compound & space group & functional & result & observed \\
\hline
tetragonal ZrAl2BaO6 & P4/mmm & SevenNet-l3i5 (machine-learned potential) & elastic constant C44 120.0 GPa; Poisson's ratio (Hill average) 0.261; longitudinal speed of sound in a polycrystal 7.491 km/s; transverse speed of sound in a polycrystal 4.258 km/s; elastic Debye temperature 638.2 K & - \\
tetragonal AlIn6P7 & I-4m2 & MACE-MPA-0 (machine-learned potential) & elastic constant C44 42.19 GPa; Poisson's ratio (Hill average) 0.314; Vickers hardness (empirical estimate) 4.604 GPa; longitudinal speed of sound in a polycrystal 5.118 km/s; transverse speed of sound in a polycrystal 2.664 km/s; elastic Debye temperature 300.6 K & - \\
NaLiTaNbO6 & R3 & SevenNet-l3i5+D3(BJ) (machine-learned potential) & elastic constant C44 43.04 GPa; Poisson's ratio (Hill average) 0.287; longitudinal speed of sound in a polycrystal 5.565 km/s; transverse speed of sound in a polycrystal 3.044 km/s; elastic Debye temperature 447.8 K & - \\
cubic In2PtLi & Fm-3m & PBE & elastic constant C44 51.11 GPa; Poisson's ratio (Hill average) 0.341; longitudinal speed of sound in a polycrystal 3.522 km/s; transverse speed of sound in a polycrystal 1.731 km/s; elastic Debye temperature 220.5 K & - \\
cubic Li4Ag3NaS4 & P-43m & PBE & elastic constant C44 14.99 GPa; Poisson's ratio (Hill average) 0.338; longitudinal speed of sound in a polycrystal 4.285 km/s; transverse speed of sound in a polycrystal 2.118 km/s; elastic Debye temperature 267.8 K & - \\
Cu2AgIn & F-43m & vdW-DF-C09 & elastic constant C44 58.63 GPa; Poisson's ratio (Hill average) 0.427 & - \\
Mg2SSe & P3m1 & PET-OMat-S (machine-learned potential) & elastic constant C44 15.09 GPa; Poisson's ratio (Hill average) 0.351; longitudinal speed of sound in a polycrystal 5.172 km/s; transverse speed of sound in a polycrystal 2.480 km/s; elastic Debye temperature 284.0 K & - \\
rhombohedral AlSc3O6 & R3 & SevenNet-l3i5 (machine-learned potential) & elastic constant C44 85.45 GPa; Poisson's ratio (Hill average) 0.296; longitudinal speed of sound in a polycrystal 8.651 km/s; transverse speed of sound in a polycrystal 4.655 km/s; elastic Debye temperature 694.0 K & - \\
fcc Al & - & SCAN & elastic constant C44 22.28 GPa; Poisson's ratio (Hill average) 0.371; longitudinal speed of sound in a polycrystal 6.229 km/s; transverse speed of sound in a polycrystal 2.819 km/s; elastic Debye temperature 374.9 K & C44 28.2 GPa (fcc, 298 K), Poisson's ratio 0.35 (fcc), longitudinal speed of sound 6260 m/s (from measured elastic properties), transverse speed of sound 3040 m/s (298 K, rolled), Debye temperature 428 K (compiled low-temperature limit) \\
tetragonal PbIn4Te3 & I4/mcm & PET-OMAD-S (machine-learned potential) & elastic constant C44 15.46 GPa; Poisson's ratio (Hill average) 0.308; longitudinal speed of sound in a polycrystal 2.642 km/s; transverse speed of sound in a polycrystal 1.392 km/s; elastic Debye temperature 150.3 K & - \\
rhombohedral Ga3Al2As3Bi2 & R3m & MACE-MPA-0 (machine-learned potential) & elastic constant C44 18.04 GPa & - \\
omega-WB2 & - & MACE-MPA-0 (machine-learned potential) & elastic constant C44 157.5 GPa; Poisson's ratio (Hill average) 0.258; longitudinal speed of sound in a polycrystal 6.879 km/s; transverse speed of sound in a polycrystal 3.926 km/s; elastic Debye temperature 617.5 K & - \\
hexagonal SnZnTi4N2 & P-6m2 & PET-OMAD-S (machine-learned potential) & elastic constant C44 81.71 GPa & - \\
tetragonal Ni3Co3Fe2 & P-4m2 & MEAM (force field) & elastic constant C44 100.2 GPa & - \\
hexagonal VSiC2 & P63mc & SevenNet-l3i5 (machine-learned potential) & elastic constant C44 44.22 GPa; Poisson's ratio (Hill average) 0.372; longitudinal speed of sound in a polycrystal 9.023 km/s; transverse speed of sound in a polycrystal 4.076 km/s; elastic Debye temperature 618.5 K & - \\
rhombohedral Hf8C5 & R-3m & SevenNet-0 (machine-learned potential) & elastic constant C44 71.63 GPa & - \\